DFT results

compound	symmetry	case	functional	remark	highest zone-center phonon frequency [cm-1]	measured
Mg3Sb2P4	P-43m	+3.6% biaxial strain in the (001) plane	DFT-r2SCAN	without LO-TO splitting	326	-
MgAl2	I4/mmm	4 GPa	PET-OMat-S (machine-learned potential)	without LO-TO splitting	290	-
CaCdGeP2	P6_3mc	uniaxial strain ∥ [11-20]: -2%	SevenNet-l3i5 (machine-learned potential)	without LO-TO splitting	270	-
NbAl3	Cmmm	-	DFT-r2SCAN	without LO-TO splitting	363	-
SnMoS4	P-6m2	uniaxial strain ∥ [0001]: +3%	PBE+D3(BJ)	without LO-TO splitting	427	-
AlAs	F-43m	in the unit cell of AlP	DFT-PBE	without LO-TO splitting	395	unstrained AlAs (zinc blende, F-43m): highest zone-centre phonon 363 cm⁻¹ (Raman)
MgSnN2	P3m1	-3% biaxial strain in the (0001) plane	r²SCAN+D3(BJ)	without LO-TO splitting	701	-
NiAl2	P-3m1	uniaxial strain ∥ [0001]: -1.6%	DFT-PBEsol	without LO-TO splitting	376	-
Ga2AlPAs2	I-4m2	-	optB88-vdW	without LO-TO splitting	380	-
BaMgS2O7	Ama2	-	SevenNet-0+D3(BJ) (machine-learned potential)	without LO-TO splitting	1159	-
InScO3	P6_3/mmc	-	DFT (LDA)	without LO-TO splitting	661	-
Au4Li	R-3m	-	PET-MAD-S 1.6 (machine-learned potential)	without LO-TO splitting	408	-
ordered Cd0.5Zn0.5Se	P-4m2	-	DFT-PBE	without LO-TO splitting	185	-
Pt2PdNiSi4	Pm	-	PET-OMat-S (machine-learned potential)	without LO-TO splitting	418	-
cubic Ag2O	Pn-3m	uniaxial strain ∥ [110]: +1.5%	DFT-PBE	without LO-TO splitting	519	unstrained Ag2O (Pn-3m): highest zone-centre phonon 540 cm⁻¹ (powder, 300 K, far-infrared absorption)
Ni2CoPd	P4/mmm	-	EAM (force field)	without LO-TO splitting	288	-